Calculated properties

CeTi2O6 (C2/m) / r²SCAN+rVV10 / E_form -3.5 eV atom⁻¹ [measured: formation enthalpy -2949 kJ/mol (298 K, oxide melt drop solution calorimetry)]
ordered Ga₀.₇₅Al₀.₂₅N (Pm) / r2SCAN / E_form -0.9 eV atom⁻¹
Li₂FeO₂ (Immm) / r²SCAN+U / E_form -1.9 eV atom⁻¹
U₂ZrN₃ (P-3m1) / r2SCAN / E_form -1.7 eV atom⁻¹
YHf₂NbC₂N₂ (R-3m) / r2SCAN / E_form -1.4 eV atom⁻¹
SrCa(O2)2 (C2) / r²SCAN+rVV10 / E_form -2.2 eV atom⁻¹
Cu2O (Aem2) / r²SCAN+U / E_form -0.5 eV atom⁻¹ [measured: Cu2O (α): formation enthalpy -166.69 kJ/mol, or -0.57588 eV/atom (298 K)]
La2LuZr4S10 (C2/m) / r2SCAN / E_form -2.1 eV atom⁻¹